Sr4Te3 [R-3m, #166], under 2 GPa; r2SCAN (remark: without LO-TO splitting); highest phonon wavenumber at q = 0 (without LO–TO splitting) 162 cm-1
CuZn2GaTe4 [I-42m, #121], (100) in-plane biaxial strain of -0.8%; MACE-MPA-0 (machine-learned potential) (remark: without LO-TO splitting); highest phonon wavenumber at q = 0 (without LO–TO splitting) 188 cm-1
Ag3PS4 [P-43m], +1.5% biaxial strain in the (111) plane; LDA (remark: without LO-TO splitting); highest phonon wavenumber at q = 0 (without LO–TO splitting) 459 cm-1
MgZn4Al2 [C2/m, #12]; r2SCAN (remark: without LO-TO splitting); highest phonon wavenumber at q = 0 (without LO–TO splitting) 457 cm-1
cobalt monoboride [P63/mmc, #194]; HSE06 (remark: without LO-TO splitting); highest phonon wavenumber at q = 0 (without LO–TO splitting) 760 cm-1
Ba2Zn2PSbF2 [P4mm, #99]; vdW-DF-cx (remark: without LO-TO splitting); highest phonon wavenumber at q = 0 (without LO–TO splitting) 295 cm-1
ordered Cs1.5K0.5LiP [Pm, #6]; PET-OMat-S+D3(BJ) (machine-learned potential) (remark: without LO-TO splitting); highest phonon wavenumber at q = 0 (without LO–TO splitting) 524 cm-1
AgAlO2 [I-42d]; PBEsol (remark: without LO-TO splitting); highest phonon wavenumber at q = 0 (without LO–TO splitting) 808 cm-1; vs observed: AgAlO2 (3-layer polytype, R-3m): highest zone-centre phonon 711 cm⁻¹ (powder, Raman)